We ran HSE06 on the Cs4BeP2 (10-10) surface in No. 166 (5.2 Å film) and found that its ionization energy is 1.45 eV.
We ran SevenNet-l3i5 (machine-learned potential) on neutral Cr on the vanadium site (8-fold site) in V4W3Cr in No. 123 (32-atom cell, from the pure elements) and found that its defect formation energy is 0.18 eV.
Experimentally, bulk CuGeO3 (Pmma) has an optical gap of 3.5 eV (roughly, at an unstated temperature, from the absorption edge). When a two-dimensional (2D) nanosheet of CuGeO3 in No. 12 (1 layer) is calculated with PBEsol+DMFT (remark: not the ground state), the theoretical band gap is 3.60 eV.
When the NdScGe (001) surface in No. 139 (7.9 Å film) is calculated with r²SCAN, the surface energy is 0.71 J/m2.
When Zr2Ge in No. 189 is calculated with optB86b-vdW (remark: doubtful: it includes the strain energy of another functional's geometry), the energy of formation is -0.74 eV/atom.
When CsBiSTe in No. 160 is calculated with HSE06, the elastic constant C44 is 18.21 GPa, the Poisson's ratio (Hill average) is 0.275, the longitudinal speed of sound in a polycrystal is 3.018 km/s, the transverse speed of sound in a polycrystal is 1.681 km/s and the elastic Debye temperature is 169.6 K.
We ran WC on Sb incorporated on the Si sublattice in Pd3Ni3GeSi2 in No. 157 (1 in 6) (remark: doubtful: it includes the strain energy of another functional's geometry) and found that its substitution energy is 1.20 eV.
When the ordered Mg0.5Zn0.5S (110) surface in No. 122 (9.8 Å film) is calculated with TM, the theoretical smallest direct gap is 3.039 eV.
When a two-dimensional (2D) nanosheet of SnGeO3 in No. 14 (1 layer) is calculated with vdW-DF3-opt2, the hole mass (harmonic mean over directions) is 1.006 m_e.
We ran r2SCAN+D3(BJ) on neutral Sn on the Pt site in SnPtS3Se in No. 8 (36-atom cell) and found that its mean outward shift of the defect site's first shell of neighbours is 0.171 Å and its largest shift of a host atom is 0.189 Å.
When N incorporated on the O sublattice (next to 1 Sc and 2 Ta) in ScTaO4 in No. 14 (1 in 24) is calculated with vdW-DF, the net spin moment of the cell is 1 μB and the largest spin moment on one atom is 0.733 μB.
We ran HSE06 on a neutral In vacancy defect (site 3 of 3) in ordered BaIn2Ge0.5Sn1.5 in No. 115 (30-atom cell) and found that its density of states within about 0.4 eV of the Fermi level is 0.322 states/eV per atom.
We ran r²SCAN on Ca4Au5Si3 in Cm and found that its lattice constant a is 10.54 Å, its lattice constant b is 4.451 Å and its lattice constant c is 10.57 Å.
When Ge incorporated on the N sublattice in KNCO in No. 160 (1 in 16) is calculated with BEEF-vdW, the net spin moment of the cell is 1 μB and the largest spin moment on one atom is 0.254 μB.
We ran PBEsol+DMFT on TiNiSb in No. 216 and found that its largest lasting moment of a d shell in the paramagnet is 0.324 μB and its largest instantaneous moment of a d shell is 1.676 μB.
We ran HSE06 on a (100)-oriented film of Ba2Cu2O3 (about 13 Å thick (on the ordered crystal's own axes), with Pb for the outermost Ba) and found that its theoretical smallest direct gap is 2.099 eV.
When the CaLa2ThN4 (100) surface in No. 139 (5.1 Å film) is calculated with r²SCAN, the electron affinity is 1.35 eV.
When C15 NbCo2 in Fd-3m is calculated with PBEsol+DMFT, the largest lasting moment of a d shell in the paramagnet is 0.253 μB and the largest instantaneous moment of a d shell is 1.755 μB.
When a neutral Cr vacancy defect in MnCr2S4 in No. 2 (28-atom cell) is calculated with PBEsol, the mean outward shift of the defect site's first shell of neighbours is 0.037 Å and the largest shift of a host atom is 0.161 Å.
When CdSbSe2I in No. 12 is calculated with PET-OMAD-S (machine-learned potential), the bulk modulus is 32 GPa.
We ran HSE06 on Mn incorporated on the Pt sublattice in B20 PtAl (3.12% Mn) and found that its density of states within about 0.4 eV of the Fermi level is 0.120 states/eV per atom, its spin polarisation near the Fermi level is -4.45 % and its largest spin moment on one atom is 4.300 μB.
When a neutral Te vacancy defect in ordered PtSe1.5Te0.5 in No. 10 (24-atom cell) is calculated with HSE12, the density of states within about 0.4 eV of the Fermi level is 0.217 states/eV per atom.
We ran PBEsol on Ba3Ti2MoO9 in No. 164 and found that its density of states within about 0.4 eV of the Fermi level is 0.270 states/eV per atom.
When the YSc4AlN6 (100) surface in No. 12 (9.5 Å film) is calculated with r2SCAN+D3(BJ) (remark: doubtful: the cell's symmetry or starting geometry may have kept it from a lower structure), the surface energy is 3.11 J/m2.
When Cu incorporated on the Au sublattice (3-fold site) in Sr3Au4Al2 in No. 12 (1 in 12) is calculated with PBEsol, the density of states within about 0.4 eV of the Fermi level is 0.556 states/eV per atom.
We ran PBEsol on a neutral As vacancy defect (site 1 of 2) in La5YAs6 in No. 12 (36-atom cell, from the pure elements) and found that its defect formation energy is 3.14 eV.
We ran HSE06 on a neutral Mo vacancy defect (site 1 of 2) in Cr3WMo2C6 in No. 156 (48-atom cell, from the pure elements) (remark: doubtful: it includes the strain energy of another functional's geometry) and found that its defect formation energy is 6.40 eV.
We ran r²SCAN on the NaO (110) surface in No. 64 (6.4 Å film) and found that its theoretical smallest direct gap is 2.549 eV.
We ran r2SCAN+D3(BJ) on a neutral Pd-on-Cu antisite (site 2 of 2) in YPd6Cu6 in C2/m (26-atom cell) and found that its density of states within about 0.4 eV of the Fermi level is 0.308 states/eV per atom.
We ran r²SCAN on Sr4Ni8GaSiGe2 in No. 6 and found that its volume is 18.9 Å³/atom.
When the Pd6SiSb2 (10-10) surface in No. 189 (18.1 Å film) is calculated with PBEsol, the theoretical band gap is 0.00 eV.
Experimentally, undoped SnS (orthorhombic (GeS-type, Pnma)) has a band gap of 1.16 eV (single crystal, 20 K, x-polarised optical absorption). We ran TASK on a neutral O interstitial defect in SnS in No. 11 (32-atom cell) and found that its theoretical widest gap near the Fermi level is 1.251 eV and its theoretical gap between filled and empty levels is 1.251 eV.